PBEsol gives WZ InAs ([0001] axis strained uniaxially by +0.8%) a mean atomic volume of 28 Å³/atom. In experiments on unstrained InAs (F-43m), the volume is 27.79 Å³/atom (diffraction).